M-GdNbO4, +2% biaxial strain in the (001) plane by PBEsol+U+SOC → largest spin moment on one atom 6.808 μB, largest orbital moment on one atom, in size 0.008 μB
rhombohedral ZnAg2Mn2O6 (space group R-3, rhombohedral) by rSCAN → largest spin moment on one atom 2.894 μB
rhombohedral Ag2Cr3TaS8 (space group R-3m, rhombohedral), spins up-up-down by sX-LDA → largest spin moment on one atom 3.401 μB
monoclinic Sr2MnWO6 (space group P2_1/c, monoclinic), +2.4% biaxial strain in the (100) plane by DFT (r2SCAN) (remark: not the ground state) → largest spin moment on one atom 4.356 μB, energy relative to the unstrained cell 10.89 meV/atom, mean in-plane stress, positive in tension 5.538 GPa; vs lab value: unstrained Sr2MnWO6 (P21/c): ordered moment = 4.54 μB (for Mn, 2.4 K, neutron powder diffraction)
trigonal Ba2MnO3 (space group P-3m1, trigonal), at 4 GPa by DFT (r2SCAN) → largest spin moment on one atom 4.524 μB
tetragonal Pb2RuTaO6 (space group P4/mmm, tetragonal) by HSEsol → largest spin moment on one atom 0.767 μB
tetragonal NdOAt (space group P4/nmm, tetragonal) by rVV10+SOC → largest spin moment on one atom 2.890 μB, largest orbital moment on one atom, in size 2.347 μB
rhombohedral ErOF by LDA (VWN) → largest spin moment on one atom 2.858 μB
rhombohedral CsMoBr6 (space group R-3m, rhombohedral) by hybrid DFT (HSE06) → largest spin moment on one atom 0.907 μB
rhombohedral Y3VO6 (space group R3, rhombohedral) by MS1 → largest spin moment on one atom 1.851 μB
rhombohedral RbIrF6 (space group R-3m, rhombohedral), on the lattice of KIrF6 by hybrid DFT (HSE06) → largest spin moment on one atom 1.392 μB
monoclinic Na6CrFeSi2C2O14 (space group Pm, monoclinic) by r²SCAN+rVV10 (remark: not the ground state) → largest spin moment on one atom 4.015 μB
tetragonal Ti5Co4Al (space group P4/mmm, tetragonal), -3% biaxial strain in the (110) plane, other dimensions held by DFT (r2SCAN) → largest spin moment on one atom 1.180 μB
tetragonal ZrVF6 (space group I4/mmm, tetragonal) by PBEsol+U → largest spin moment on one atom 2.221 μB
RbCoGaF6 (space group P-31c) by DFT (PBEsol) → largest spin moment on one atom 2.615 μB, energy relative to the P312 order -0.023 meV/atom
monoclinic NbCr2Se5S (space group Cm, monoclinic), -0.5% uniaxial strain along [010] by hybrid DFT (HSE06) (remark: doubtful: the run may have ended in a false, metastable or unconverged electronic or spin state) → largest spin moment on one atom 3.023 μB
cubic MnRh2Ga (space group Fm-3m, cubic), spins up-up-down-down by DFT (PBEsol) → largest spin moment on one atom 3.518 μB, energy relative to the parallel start 49.41 meV per Mn atom, density of states within about 0.4 eV of the Fermi level 0.693 states/eV per atom
rhombohedral FeBr3 (space group R-3, rhombohedral), at 2 GPa by rVV10 → largest spin moment on one atom 3.616 μB; vs lab value: FeBr3 (R-3) at ambient pressure: ordered moment = 4.9 μB (single crystal, for Fe, 4.8 K, single-crystal neutron diffraction)
orthorhombic Ag2CrSe2F (space group Pmmn, orthorhombic), spins ferromagnetic by hybrid DFT (HSE06) → largest spin moment on one atom 3.157 μB
tetragonal Rb2AgHoF6 (space group P4/mmm, tetragonal) by mBEEF → largest spin moment on one atom 3.723 μB
triclinic ReTe2Cl12 (space group P-1, triclinic), +1.2% uniaxial strain along [001] by r²SCAN-L → largest spin moment on one atom 2.217 μB
tetragonal CuNb2O6 (space group P4_2/mnm, tetragonal) by LDA+U → largest spin moment on one atom 0.682 μB
tetragonal MgMnSe2 (space group P-4m2, tetragonal), at 6 GPa by DFT (PBEsol) → largest spin moment on one atom 4.210 μB, magnetocrystalline anisotropy (positive for an easy axis) 0.037 meV/atom, magnetocrystalline anisotropy per volume (positive for an easy axis) 0.261 MJ/m³, orbital moment of the most magnetic element 0.013 μB
orthorhombic CrRuP (space group Pnma, orthorhombic), at 7.5 GPa by BLYP → largest spin moment on one atom 2.397 μB
hexagonal NdPt2Zn3 (space group P6/mmm, hexagonal) by PBEsol+SOC → largest spin moment on one atom 3.012 μB, largest orbital moment on one atom, in size 1.987 μB
KRuF6 (space group R-3) by r²SCAN+SOC → largest spin moment on one atom 2.177 μB, largest orbital moment on one atom, in size 0.029 μB
orthorhombic Cd3MnS3Se (space group Amm2, orthorhombic), +2% biaxial strain in the (001) plane by DFT (PBEsol) → largest spin moment on one atom 4.265 μB, magnetocrystalline anisotropy (positive for an easy axis) -0.002 meV/atom, magnetocrystalline anisotropy per volume (positive for an easy axis) -0.015 MJ/m³, orbital moment of the most magnetic element 0.003 μB, energy relative to the unstrained cell 2.690 meV/atom, mean in-plane stress, positive in tension 0.883 GPa
tetragonal UAsSe (space group I4/mmm, tetragonal) by N12-SX → largest spin moment on one atom 2.084 μB; vs lab value: UAsSe (ZrSiS type, P4/nmm): ordered moment = 1.5 μB (for U)
NaSr2Fe2N3 (space group Cc), on the lattice of NaBa2Fe2N3 by DFT (r2SCAN) → largest spin moment on one atom 2.887 μB
monoclinic NaAgCo2O3 (space group C2/c, monoclinic) by PBE+U → largest spin moment on one atom 2.590 μB
triclinic Mg2MnN3 (space group P-1, triclinic) by DFT (PBEsol) → largest spin moment on one atom 0.941 μB
MnS (space group Cmc21) by DFT (PBEsol) → largest spin moment on one atom 3.875 μB; vs lab value: MnS (α, Fm-3m): ordered moment = 5 μB (for Mn, low temperature, neutron diffraction)